First-principles data

1. trigonal Mg4Se3Te (space group P3m1): GGA-PBEsol calculated direct gap Eg,dir 1.589 eV
2. rhombohedral RbSbF6 (space group R-3), lattice parameters set to CsSbF6 values: PBE0@PBE calculated direct gap Eg,dir 8.183 eV
3. fluorite-type SnO2: rSCAN calculated direct gap Eg,dir 1.697 eV [measured: SnO2 (rutile, P42/mnm): band gap 3.7 eV (0 K)]
4. monoclinic B2NP (space group Cm), under biaxial strain of +0.75% in the (001) plane: HSE06@PBE calculated direct gap Eg,dir 1.979 eV
5. cinnabar HgTe, under 1 GPa pressure: HSE calculated direct gap Eg,dir 0.985 eV [measured: HgTe (zincblende, F-43m) at ambient pressure: band gap 0.0 eV (298 K, zero-gap, direct)]
6. orthorhombic CsAlSiO4 (space group Pna2_1), shear strain of +1.2% between the [010] and [001] directions: HSE calculated direct gap Eg,dir 6.442 eV
7. CdPb5O6, atomically thin sheet, -0.5% in-plane uniaxial strain perpendicular to the shortest lattice vector: HSE06@PBE calculated direct gap Eg,dir 3.286 eV
8. tetragonal Mg2SSe (space group P4/mmm), +1.5% uniaxial deformation along [110]: WC calculated direct gap Eg,dir 2.170 eV
9. LaAlO3 (space group R3m): r²SCAN calculated direct gap Eg,dir 4.124 eV [measured: LaAlO3 (R-3c): band gap 5.6 eV (single crystal, optical measurement)]
10. SnPtS2Se2, atomically thin sheet: RPBE calculated direct gap Eg,dir 1.536 eV
11. orthorhombic KYTi2O6 (space group Amm2), lattice parameters set to KLaTi2O6 values: GGA-PBEsol calculated direct gap Eg,dir 2.731 eV
12. anatase HfO2 (space group I41/amd): GGA-PBE calculated direct gap Eg,dir 4.814 eV [measured: HfO2 (monoclinic, P21/c): smallest direct gap 5.61 eV (powder, 300 K, diffuse reflectance)]
13. tetragonal perovskite PbTiO3, ε_biax = +1.6% in the (001) plane, all other strains zero: PW91 calculated direct gap Eg,dir 2.198 eV
14. monoclinic Sb4S3Se3 (space group P2_1/m), under biaxial strain of -0.5% in the (001) plane: PBE+D3(BJ) calculated direct gap Eg,dir 0.941 eV [measured: Sb4S3Se3 (alloy, Pnma): band gap 1.33 eV (nanostructure, optical absorption)]
15. marshite (CuI): GGA-PBEsol calculated direct gap Eg,dir 0.994 eV [measured: band gap 3.0 eV]
16. trigonal Ge5Si (space group P3m1), under 1.5 GPa pressure: GGA-PBEsol calculated direct gap Eg,dir 0.420 eV